DFT results

At the HSE06+SOC level, hole carriers in BaAgInF$_6$ in #149 (remark: The holes are so heavy that they may hop rather than move in bands, which the calculation assumes) shows a Seebeck coefficient at 900 K (doping 1e+18 per cm³) of 870 μV/K, a Seebeck coefficient at 900 K (doping 1e+19 per cm³) of 672 μV/K, a Seebeck coefficient at 900 K (doping 1e+20 per cm³) of 473 μV/K and a Seebeck coefficient at 900 K (doping 1e+21 per cm³) of 272 μV/K.
At the r2SCAN+U level, Ca$_2$Mn$_3$O$_8$ in #12 (300 K) shows a lattice thermal conductivity (a) of 13 W/(m K), a lattice thermal conductivity (b) of 19 W/(m K) and a lattice thermal conductivity (c) of 21 W/(m K).
At the r2SCAN+SOC level, mobile electrons in KAlTe$_2$ in #140 shows a highest power factor over relaxation time (300 K) of 7.8 ×10¹⁰ W/(m K² s), a highest power factor over relaxation time (600 K) of 21 ×10¹⁰ W/(m K² s) and a highest power factor over relaxation time (900 K) of 34 ×10¹⁰ W/(m K² s).
At the r2SCAN+rVV10 level, Cs$_2$BeTe$_2$ in #72 shows a highest phonon frequency of 435 cm-1, a mean phonon frequency of 130 cm-1, a Debye temperature of the mean phonon frequency of 250 K, a widest phonon gap of 185 cm-1, a zero point energy of 24.2 meV/atom and an isochoric specific heat at 298 K of 0.222 J/(g K).
At the DFT-r2SCAN level, LaCrO₅H in P2₁/c shows an energy above hull of 0.0 meV/atom, a cohesive energy of 5.40 eV/atom and a density of 4.31 g/cm³.
At the DFT-r2SCAN level, Ca$_3$LaP$_3$ in #198 (300 K) shows a frequency below which heat is carried in 100 nm grains (50%) of 55 cm-1 and a frequency below which heat is carried in 100 nm grains (90%) of 200 cm-1.
At the r2SCAN+SOC level, CoSbP in #14 (remark: The undoped crystal's own electrons and holes change the coefficient by 10 μV/K or more up to 10¹⁸ per cm³ at 300 K, up to 10¹⁹ at 600 K and up to 10²⁰ at 900 K, and the second set's often at heavier doping and lower temperature too. Those values hang on the gap, and on giving electrons and holes the same relaxation time. r2SCAN usually makes a gap too narrow. HSE06 gives these bands a gap of 0.28 eV) shows a undoped Seebeck coefficient (third, 300 K) of -111 μV/K, a undoped Seebeck coefficient (third, 600 K) of -163 μV/K and a undoped Seebeck coefficient (third, 900 K) of -167 μV/K.
According to DFT-r2SCAN, LaAlSe$_2$ in #6 (600 K) has a cubic forces at classical thermal displacements percent of harmonic of 26, a four phonon percent of heat carrying phonons scattering of 13 and a tunnelling percent of conductivity of 3.
At the DFT-r2SCAN level, CaAu$_2$F$_{12}$ in #115 shows a powder d of 0.38 pm/V, a largest d with pump and harmonic polarised alike of 0.51 pm/V and a Miller ratio of 0.101 pm/V.
According to DFT-r2SCAN, YSc$_2$N$_3$ in #164 has an energy above hull of 54 meV/atom, a cohesive energy of 6.48 eV/atom and a density of 4.91 g/cm³.
According to DFT-r2SCAN, CuGaTeS in #9 (600 K) has a lattice thermal conductivity within one 100 nm grain (a) of 2.0 W/(m K), a lattice thermal conductivity within one 100 nm grain (b) of 1.9 W/(m K) and a lattice thermal conductivity within one 100 nm grain (c) of 2.2 W/(m K).
At the r2SCAN+U and HSE06 level, FeV$_2$O$_6$ in #15 shows a strongest infrared line of 666 cm-1, a strongest infrared line's intensity of 4748 km/mol, a total infrared intensity of 9915 km/mol and a highest polar longitudinal frequency of 1011 cm-1.
According to r2SCAN+rVV10, TaSe$_2$ in #166 has a rms displacement at 298 K (Ta, c) of 0.090 Å, a rms displacement at 298 K (Ta, perpendicular to c) of 0.078 Å, a rms displacement at 298 K (Se, c) of 0.085 Å and a rms displacement at 298 K (Se, perpendicular to c) of 0.077 Å.
According to DFT-r2SCAN, Ba$_5$Tm$_8$Zn$_4$O$_{21}$ in #87 has a rms displacement at 298 K (O, c) of 0.080 Å and a rms displacement at 298 K (O, perpendicular to c) of 0.081 Å.
According to HSE06+SOC, mobile electrons in Nb$_2$Ir$_2$InSb in #122 has a highest power factor over relaxation time (300 K) of 7.4 ×10¹⁰ W/(m K² s), a highest power factor over relaxation time (600 K) of 19 ×10¹⁰ W/(m K² s) and a highest power factor over relaxation time (900 K) of 29 ×10¹⁰ W/(m K² s).
According to DFT-r2SCAN, TaW in Fd-3m has a mean on site force constant (Ta) of 263 N/m and a mean on site force constant (W) of 247 N/m.
At the DFT-HSE06 level, NaCoF$_3$ in #62 shows an electronic permittivity of 2.18, a refractive index of 1.48, a birefringence of 0.004, a reflectance below the gap of 0.037 and an electronic polarisability of 3.94 Å³ per formula unit. In the lab, it shows a refractive index of 1.455 (at 589 nm).
At the r2SCAN+SOC level, electrons in BaZn(CO3)F2 in P63/m shows a Seebeck coefficient at 300 K (doping 1e+18 per cm³) of -413 μV/K, a Seebeck coefficient at 300 K (doping 1e+19 per cm³) of -221 μV/K, a Seebeck coefficient at 300 K (doping 1e+20 per cm³) of -74 μV/K and a Seebeck coefficient at 300 K (doping 1e+21 per cm³) of -30 μV/K.
According to r2SCAN+U, α-NiMoO4 in C2/m (remark: without LO-TO splitting) has a top optical phonon of 987 cm-1. In experiments on it, the highest zone-centre phonon is 961.7 cm⁻¹ (single crystal, 295 K, Raman spectroscopy).
According to DFT-r2SCAN, La$_4$VOSe$_6$ in #186 (600 K) has a lattice thermal conductivity of 0.51 W/(m K), an isotopically pure lattice thermal conductivity of 0.52 W/(m K), a lattice thermal conductivity in 100 nm grains of 0.49 W/(m K), a lattice thermal diffusivity of 0.31 mm²/s, an isochoric heat capacity of 1.67 MJ/(m³ K) and a heat capacity weighted anharmonic linewidth percent of frequency of 6.6.
According to DFT-r2SCAN, ZrNiGe half-Heusler has a rms displacement along one axis at 298 K (Zr) of 0.061 Å, a rms displacement along one axis at 298 K (Ni) of 0.066 Å and a rms displacement along one axis at 298 K (Ge) of 0.065 Å.
At the r2SCAN+rVV10 level, BaGd$_2$Se$_4$ in #62 (300 K) shows a frequency below which heat is carried (50%) of 40 cm-1 and a frequency below which heat is carried (90%) of 95 cm-1.
At the HSE06+SOC level, hole carriers in ordered Mg$_{0.25}$Hg$_{0.75}$S in #215 shows a Seebeck coefficient at 600 K (doping 1e+18 per cm³) of 702 μV/K, a Seebeck coefficient at 600 K (doping 1e+19 per cm³) of 504 μV/K, a Seebeck coefficient at 600 K (doping 1e+20 per cm³) of 307 μV/K and a Seebeck coefficient at 600 K (doping 1e+21 per cm³) of 129 μV/K.
At the DFT-r2SCAN level, Ba$_3$P$_6$O$_6$N$_8$ in #147 (300 K) shows a frequency below which heat is carried (50%) of 61 cm-1 and a frequency below which heat is carried (90%) of 445 cm-1.
At the DFT-r2SCAN level, Mg2GaPN4 in Pmn21 shows a volume of 11.0 Å³/atom.
According to PBEsol+SOC, Ir$_2$B$_3$ in #194 has a plasma energy (a) of 4.9 eV and a plasma energy (c) of 1.4 eV.
According to DFT-r2SCAN, TiFe$_4$Si$_3$ in #123 (remark: may be too low, without LO-TO splitting) has a highest phonon frequency of 518 cm-1.
At the r2SCAN+U level, LiMnVO4 in Cmcm (at 300 K) shows a lattice thermal conductivity within one 100 nm grain (a) of 4.6 W/(m K), a lattice thermal conductivity within one 100 nm grain (b) of 3.9 W/(m K) and a lattice thermal conductivity within one 100 nm grain (c) of 5.2 W/(m K).
At the DFT-r2SCAN level, HfSrSi₃O₉ in P6̄c2 (remark: signs depend on the cell's orientation) shows a piezoelectric strain coefficient (d22) of 0.8 pC/N.
According to DFT-r2SCAN, Gd$_2$Zr$_2$O$_7$ in #227 has a rms displacement along one axis at 298 K (Gd) of 0.094 Å, a rms displacement along one axis at 298 K (Zr) of 0.062 Å and a rms displacement along one axis at 298 K (O) of 0.085 Å.
According to r2SCAN+rVV10, NH$_4$NaPO$_3$F·H$_2$O in #7 (remark: without LO-TO splitting) has a top optical phonon of 3596 cm-1.
At the HSE06+SOC level, γ-MnP$_4$ shows a undoped conductivity over relaxation time (900 K) of 0.00026 ×10¹⁸ per Ω m s.